Calculated properties

Formula & Symmetry & System & experiment & Functional & Remark & Result \\
\hline
21R-SiC & - & +1.6% biaxial (0001) strain at constant perpendicular cell length & unstrained SiC (alpha, wurtzite, P63mc): electron mass 0.6 m_e (300 K) & vdW-DF-C09 & - & CBM effective mass 0.43 m0 \\
GeGa$_{2}$Te$_{4}$ & #160 & - & - & rVV10 & - & electronic density of states near the Fermi level (within about 0.2 eV) 0.308 states/eV per atom \\
Ga5AlN6 & R3 & +0.5% uniaxial strain along [0001] & - & r2SCAN meta-GGA & - & CBM effective mass 0.21 m0 \\
NaAgBrI & #160 & - & - & MACE-MPA-0 (machine-learned potential) & - & volume 29.5 Å³/atom \\
ordered Hf$_{0.5}$Zr$_{0.5}$O$_{2}$ & #4 & +2.4% biaxial (001) strain at constant perpendicular cell length & - & DFT (PBEsol) & - & direction-averaged in-plane stress σ$_{ip}$ (positive for tension) 11.87 GPa \\
Fe$_{3}$Ni$_{2}$ & #12 & uniaxial [001] strain of -1.5% & - & DFT (PBEsol) & - & lattice parameter a 11.55 Å; unit cell dimension b 3.968 Å; unit-cell parameter c 2.385 Å; crystal density 8.763 g/cm³; ⟨d$_{NN}$⟩ 2.385 Å; d$_{min}$(Ni–first shell) 2.385 Å \\
Ti$_{3}$PtSi$_{4}$ & #6 & - & - & DFT (PBEsol) & - & electronic density of states near the Fermi level (within about 0.2 eV) 0.637 states/eV per atom \\
SrHfP$_{2}$ & #166 & - & - & revPBE & without LO-TO splitting & highest optical phonon frequency at Γ 318 1/cm \\
GePN3 & Amm2 & - & - & MACE-MPA-0 (machine-learned potential) & - & formation enthalpy -0.21 eV/atom \\
Cu & Fm-3m & - & volume 11.49 Å³/atom (180 K, diffraction) & revTPSS & - & volume 11.3 Å³/atom \\
GaSb & #225 & - & - & DFT (PBEsol) & - & volume 23.1 Å³/atom \\
half-Heusler VNiAs & F-43m & - & - & SevenNet-l3i5 (machine-learned potential) & - & G$_{VRH}$ 22.78 GPa; E$_{Hill}$ 64.16 GPa; elastic stiffness coefficient c$_{11}$ 161.8 GPa; elastic stiffness coefficient c$_{12}$ 93.95 GPa; elastic stiffness coefficient c$_{44}$ 17.37 GPa; VRH Poisson's ratio 0.408 \\
ordered GaP$_{0.5}$As$_{0.5}$ & #8 & -1% (100) biaxial strain & GaP0.5As0.5 (alloy, F-43m): smallest direct gap 2.04 eV (polycrystal, 1e+17 carriers per cm³, 300 K, electroreflectance) & GW (G0W0@PBE) & - & calculated direct gap E$_{g}$,dir 2.008 eV \\
In3GaS4 & - & sheet & - & HSE03 & doubtful & EA 4.17 eV \\
SnSi$_{2}$ & #164 & - & - & PET-OMAD-S (machine-learned potential) & - & volume 24.5 Å³/atom \\
IrPtSi2 & Pmn21 & +1% uniaxial strain along [100], other dimensions held & - & r2SCAN meta-GGA & - & electronic density of states near the Fermi level (within about 0.2 eV) 0.123 states/eV per atom; strain energy E$_{s}$ 1.460 meV atom⁻¹; uniaxial stress (tension positive) 3.161 GPa \\
ordered GaP$_{0.375}$As$_{0.625}$ & #3 & uniaxial [100] strain of -0.75% & - & CHGNet 0.3.0 (machine-learned potential) & - & volume 22.5 Å³/atom \\
InGaN2 & P3m1 & +1% biaxial strain in the (0001) plane & - & DFT (PBEsol) & - & lattice parameter a 3.388 Å; unit-cell parameter c 5.467 Å; crystal density 6.496 g/cm³; ⟨d$_{NN}$⟩ 2.000 Å; d$_{min}$(Ga–first shell) 1.926 Å; maximum first-shell bond length around gallium 2.038 Å \\
orthorhombic GeS & #62 & - & - & DFT-LDA & doubtful & CBM effective mass 0.31 m0 \\
Sc$_{2}$YN$_{3}$ & #139 & - & - & PET-OMat-S (machine-learned potential) & - & G$_{VRH}$ 133.6 GPa; E$_{Hill}$ 319.0 GPa; elastic stiffness coefficient c$_{11}$ 355.5 GPa; elastic stiffness coefficient c$_{12}$ 73.53 GPa; elastic stiffness coefficient c$_{13}$ 89.39 GPa; elastic stiffness coefficient c$_{33}$ 347.8 GPa \\
Ag3Ni3CrO8 & R-3m & - & - & r2SCAN meta-GGA & - & largest local spin magnetic moment μ$_{spin}$ 2.670 μB \\
TaMoSSe$_{3}$ & #156 & -1% (0001) biaxial strain & - & DFT-LDA & - & electronic density of states near the Fermi level (within about 0.2 eV) 0.445 states/eV per atom \\
In$_{3}$GaPSb$_{2}$As & #25 & uniaxial [001] strain of -2% & - & DFT (PBEsol) & - & maximum first-shell bond length around gallium 2.614 Å; average lateral strain 0.711 % \\
ordered Mg$_{0.75}$Zn$_{0.25}$Se & #123 & - & - & MACE-MPA-0 (machine-learned potential) & - & volume 20.5 Å³/atom \\